Calculated properties

Within HSE06 hybrid DFT, the (10-10) surface plane of Cu3Sc3SiGe2 (P-62m) (16.7 Å thick film) is found to have a calculated band gap of 0.0 eV. ScNa2SbSe2S2 (P2/m) was studied in vdW-DF, where its calculated band gap equals 1.4 eV. Within OFR2, Sn2MoHfSe8 (C2/m) (remark: not the ground state) is found to have a calculated band gap of 0.0 eV. VZrHfTe2Se4 (P1) was studied in HISS, where its calculated band gap equals 0.0 eV. Within DFT (PBEsol), ZnCa3PS2Cl (Immm) is found to have a calculated band gap of 0.4 eV. Within HSE06 hybrid DFT, the (101) surface plane of Pd5Pt4Ge4 (I4/m) (11.1 Å thick film) is found to have a calculated band gap of 0.0 eV. A 2D slab of GaSF (R3m) (1-layer slab) was studied in HSE06+D3(BJ), where its calculated band gap equals 4.8 eV. Within HISS, the (11-20) surface plane of LaCsTe2 (R3m) (7.0 Å thick film) is found to have a calculated band gap of 2.2 eV. The (100) surface of Mg2Zn2Al (P4/mbm) (16.5 Å film) was studied in r2SCAN meta-GGA, where its calculated band gap equals 0.0 eV. The (11-20) surface of MgSc2N (P63/mmc) (6.4 Å film) was studied in HSEsol, where its calculated band gap equals 0.0 eV. A sheet of LaH2Cl (R-3m) (1 layer) was studied in PBEsol+D3, where its calculated band gap equals 2.1 eV. A film with its surfaces parallel to the (010) planes of Pd4InSb3 (≈11-Å-thick layer, indices in the ordered crystal's lattice basis) was studied in HSE06 hybrid DFT, where its calculated band gap equals 0.0 eV. The (001) surface plane of BaNCOI (Pnma) (11.8 Å thick film) was studied in HSE06 hybrid DFT, where its calculated band gap equals 5.0 eV. The (110) surface plane of AlLiRb2H6 (Fm-3m) (11.3 Å thick film) was studied in r2SCAN meta-GGA, where its calculated band gap equals 2.8 eV. The (110) surface plane of CsIF (I4/mmm) (6.2 Å thick film) was studied in HSE06 hybrid DFT, where its calculated band gap equals 3.5 eV. TiZrHfTe6 (Cm) was studied in r²SCAN+rVV10, where its calculated band gap equals 0.0 eV. Within r2SCAN meta-GGA, ZrCu2As2 (P-3m1) is found to have a calculated band gap of 0.0 eV. A film with its surfaces parallel to the (0001) planes of La (thickness ~15 Å, Ce replacing the outermost La atoms) was studied in DFT-LDA, where its calculated band gap equals 0.0 eV. Within HSE06+D3(BJ), TiZrHfTe3Se3 (Cm) is found to have a calculated band gap of 0.0 eV. The (110) surface plane of Al8Ti (I4/mmm) (12.2 Å thick film) was studied in r2SCAN meta-GGA, where its calculated band gap equals 0.0 eV. The (010) surface plane of AlGaInP3 (Cc) (5.9 Å thick film) was studied in r²SCAN+D3(BJ), where its calculated band gap equals 1.0 eV. The (100) surface plane of Sn6Ni4Ca (I-42m) (10.1 Å thick film) was studied in HSE06 hybrid DFT, where its calculated band gap equals 0.0 eV. Within HISS, the (001) surface plane of VGaO4 (C2/m) (12.4 Å thick film) is found to have a calculated band gap of 4.3 eV. Within HSE06 hybrid DFT, In3GaPAs3 (Cm) is found to have a calculated band gap of 0.5 eV. Within r²SCAN+D3(BJ)-ATM+SOC, AgNbHf (P4/nmm) is found to have a calculated band gap of 0.0 eV. A (001) film of CaSn2Te3 (about 13 Å thick ({110} on the underlying cubic axes), with Se for the outermost Te) was studied in HISS, where its calculated band gap equals 1.3 eV. Within HSE06 hybrid DFT, GaAlLi2Se4 (C2) is found to have a calculated band gap of 3.6 eV. Within N12-SX, the (001) surface plane of InTa4 (I4/m) (6.9 Å thick film) is found to have a calculated band gap of 0.0 eV. Within HSE06+D3, Ti2F3I3 (Amm2) (remark: doubtful: it relaxed to a cell whose proportions differ from the given one's by over 8%) is found to have a calculated band gap of 1.7 eV. The (100) surface plane of UPS (P4/nmm) (7.4 Å thick film) was studied in PBEsol+SOC, where its calculated band gap equals 0.0 eV. Experimentally, bulk UPS (P4/nmm) has a band gap of 0 eV (a metal, no gap). Within HSE12s, CePd2In (P63/mmc) is found to have a calculated band gap of 0.0 eV. In experiments on CePd2In (P63/mmc), the band gap is 0 eV (a metal, no gap). Within rev-vdW-DF2, a 2D slab of PbAt2 (R-3m) (1-layer slab) is found to have a calculated band gap of 2.0 eV.